r²SCAN gives K4ZnP2 [R-3m] (+1% biaxial strain in the (0001) plane) a volume of 34.7 Å³/atom. As measured, unstrained K4ZnP2 (R-3m) has a volume of 34.53 Å³/atom (diffraction).
PBE gives the Pd-Ga compound Pd7Ga3 [C2/m, no. 12] (ε_biax = -3% in the (001) plane) a volume of 14.8 Å³/atom.